{"formula": "Ni3Pt3Hf2", "sg": "#194", "case": "yttrium atom occupying a hafnium lattice site (Y_Hf) (site 2 of 2), 1/12 substitution", "xc": "r2SCAN", "DOS within ~0.4 eV of EF [states/eV per atom]": 0.385}
{"formula": "wolframite-type gallium orthotantalate", "case": "platinum atom occupying a gallium lattice site (Pt_Ga), doped with 25% platinum", "expt.": "undoped GaTaO4 (P2/c): band gap = 4.61 eV (powder, diffuse reflectance)", "xc": "HSE06", "theoretical widest band gap in the vicinity of the Fermi level [eV]": 1.374, "theoretical energy gap between occupied and unoccupied states [eV]": 1.323, "net μ_spin per cell [μB]": 1, "highest spin magnetic moment among all atomic sites [μB]": 0.579}
{"formula": "BiInRh(110) slab", "sg": "#216", "case": "16.0 Å thick film", "xc": "r2SCAN", "vacuum work function [eV]": 4.36}
{"formula": "CaP2N4", "sg": "Cc", "case": "neutral Ca vacancy, 28-atom cell, from the pure elements", "xc": "r2SCAN", "formation energy E_f [eV]": 7.91}